PBE+D3(BJ) gives AuSbS₂ in P4mm (+1.2% uniaxial strain along [110]) a mean transverse normal strain of -0.404 %. PBEsol gives TiHfN₂ in P4/nmm (on the lattice of HfScN2) a computed E_g of 0.00 eV. PBE predicts that SnO₂ (tin(IV) oxide) in P6₄22 has an average volume per atom of 23.3 Å3/atom. Experimentally, SnO2 (P42/mnm) has a volume of 11.92 Å³/atom (diffraction). BLYP gives AlCuNb₂ in Pmmm (+1% biaxial strain in the (001) plane, other dimensions held) a DOS within ~0.2 eV of E_F of 0.718 states/eV per atom. HSEsol gives Ti₂SnPb₃O₉ in P4/mmm a computed minimum direct band gap of 2.946 eV. PET-OMat-S (machine-learned potential) gives AlNiIrCo in Pmmm an average volume per atom of 12.4 Å3/atom. LDA (VWN) predicts that CoPtPdRu in Pmmm has a DOS within ~0.2 eV of E_F of 1.640 states/eV per atom, a ⟨v_F⟩ of 2.912 10⁵ m/s, a spin polarisation near the Fermi level of -12.45 % and a max. atomic spin moment m_s of 1.652 μ_B. PBE predicts that Sn₂N₂S in P6₃/mmc has a calculated density of 6.436 g cm⁻³, a lattice parameter a of 3.591 Å and a lattice parameter c of 13.75 Å. r2SCAN predicts that NaCl-type indium monoantimonide has a DOS within ~0.2 eV of E_F of 0.610 states/eV per atom, a ⟨v_F⟩ of 9.639 10⁵ m/s, a Voigt–Reuss–Hill shear modulus of 20.06 GPa, a Young's modulus (Voigt–Reuss–Hill average) of 53.67 GPa, a single-crystal elastic constant C11 of 119.1 GPa and a single-crystal elastic constant C12 of 23.05 GPa. In experiments on InSb (F-43m), the shear modulus is 22.1 GPa (isotropic average of measured elastic constants). In experiments on InSb (zincblende, F-43m), the Young's modulus is 61.9 GPa (isotropic polycrystal average). vdW-DF-cx predicts that Zr3Ta3Ga4 in Amm2 (remark: doubtful: it includes the strain energy of another functional's geometry) has a formation energy of -0.36 eV per atom. MACE-MPA-0 (machine-learned potential) gives Ge₄S₂SeTe in I-4m2 a formation energy of -0.15 eV per atom. MACE-MPA-0 (machine-learned potential) gives Ti₂Sc₂O₇ in C2/m (+1.5% uniaxial strain along [100]) an energy difference ΔE with respect to the unstrained lattice of 1.711 meV/atom and a stress along the uniaxial loading direction (positive for tension) of 2.682 GPa. vdW-DF-cx predicts that Ti₂ZrPb₃O₉ in P-3m1 has a computed E_g of 2.06 eV. PBEsol predicts that NiO (nickelous oxide) in P4₂/mnm has an average volume per atom of 10.8 Å3/atom. As measured, NiO (Fm-3m) has a volume of 9.08 Å³/atom (diffraction). SevenNet-l3i5 (machine-learned potential) gives Nb2CoNiSi2 in R-3m a formation energy of -0.25 eV per atom. MACE-MPA-0+D3(BJ) (machine-learned potential) predicts that Bi₂Se₃ (dibismuth triselenide) in Pnma has an average volume per atom of 27.9 Å3/atom. Experiment gives it a volume of 28.11 Å³/atom (diffraction). MACE-MPA-0 (machine-learned potential) gives Zn₃Cd₃MgO₇ in Cm a Voigt–Reuss–Hill shear modulus of 28.96 GPa, a Young's modulus (Voigt–Reuss–Hill average) of 79.51 GPa, an isotropic Poisson ratio (VRH) of 0.372, a longitudinal sound speed in the polycrystalline material of 5.037 km/s, a shear sound speed (polycrystalline) of 2.270 km/s and a θ_D from elastic constants of 315.3 K. MACE-MPA-0 (machine-learned potential) predicts that SnRu₂Sr₃O₉ in P4/mmm (-2% biaxial strain in the (110) plane) has an average volume per atom of 12.8 Å3/atom. PBEsol predicts that Sn₅Si₇ in Cm (-1% biaxial strain in the (001) plane) has a DOS within ~0.4 eV of E_F of 0.105 states/eV per atom, an energy difference ΔE with respect to the unstrained lattice of 2.119 meV/atom and a mean in-plane stress (negative in compression) of -1.274 GPa. rev-vdW-DF2 predicts that HfSiC₂ in R3m (-2% biaxial strain in the (0001) plane) has a computed minimum direct band gap of 1.187 eV. MACE-MPA-0 (machine-learned potential) predicts that Ag3IBr2 in P-3m1 has an average volume per atom of 26.4 Å3/atom. MACE-MPA-0+D3(BJ) (machine-learned potential) predicts that BiSb₃Se₄Te₂ in Pm (+2.4% biaxial strain in the (001) plane) has an average volume per atom of 29.0 Å3/atom. LAK gives Cd2SSe in P4/mmm (at 2 GPa) a computed minimum direct band gap of 1.629 eV. PBE gives CrNb₄CN₄ in R3m a lattice parameter a of 3.115 Å, a lattice parameter c of 37.61 Å, a calculated density of 7.750 g cm⁻³ and a mean distance to the closest neighbouring atom of 2.165 Å. PBE+U gives FeRbCs₂O₃ in P2₁3 a lattice parameter a of 9.178 Å. PBE predicts that AgAuCsCl₃ in Ama2 has an average volume per atom of 35.0 Å3/atom. MACE-MPA-0 (machine-learned potential) gives WNbC in P4/nmm a bulk elastic modulus of 304 GPa. PBE predicts that cubic SrTiO3 in Pm-3m (-4.5% biaxial strain in the (001) plane) has a computed minimum direct band gap of 2.184 eV. Experimentally, unstrained SrTiO3 (Pm-3m) has a smallest direct gap of 3.74 eV (photoelectrolysis quantum efficiency). LDA predicts that Ru₄GeSi₃ in R3 has a computed E_g of 0.17 eV. PBE+D3(BJ) gives SnZrS₄ in P2/m a shortest Zr–X distance (X in the first shell) of 2.552 Å and a distance from Zr to its farthest first-shell neighbor of 2.606 Å. PBE predicts that AlBiY₂O₆ in Fm-3m has an effective mass of electrons of 0.57 m₀. HSE06@PBE gives InTl₂I₃ in Cmmm a computed E_g of 1.35 eV.